Q: What does DFT-r2SCAN give for Ag replacing Al in hexagonal AlB2 (space group P6/mmm, no. 191) (on 1 of 24 sublattice sites)?
A: The N(E) within ~0.4 eV of EF is 0.121 states/eV per atom.

Q: What does r2SCAN+SOC give for monoclinic Au8Ba3Sn3 (space group C2/m, no. 12) (remark: doubtful: it includes the strain energy of another functional's geometry)?
A: The heat of formation is -0.59 eV/atom.

As measured, NbO4Sc (P2/c) has an optical gap of 4.8 eV (from a fit with excitons, not a Tauc plot, at room temperature, by diffuse reflectance, on a powder).
Q: What does DFT-HSE06 give for the (010) facet of wolframite-type NbO4Sc (space group P2/c, no. 13) (t_film = 11.3 Å)?
A: The calculated smallest direct gap is 5.407 eV.

Task: estimate the OFR2 result for a neutral Pd-on-Ta antisite in tetragonal PdTaZn2 (space group P4/mmm, no. 123) (32 atoms per supercell, pure elements as reference) (remark: doubtful: it includes the strain energy of another functional's geometry).
Answer: formation energy -0.27 eV